DFT results

ZnCN2(1 1 0) (I-42d, no. 122), film 6.2 angstroms in thickness by r2SCAN+D3(BJ) (remark: doubtful: the cells may differ in a second way, such as a distortion that only some of them made, so their differences needn't come from the stated change) -> computed lowest direct bandgap 4.392 eV
ZrBaN2(1 0 0) (P4/nmm, no. 129), film 4.1 angstroms in thickness by HSE06 hybrid DFT -> computed lowest direct bandgap 2.455 eV; vs observed: bulk ZrBaN2 (P4/nmm): smallest direct gap 1.99 eV (298 K, diffuse reflectance)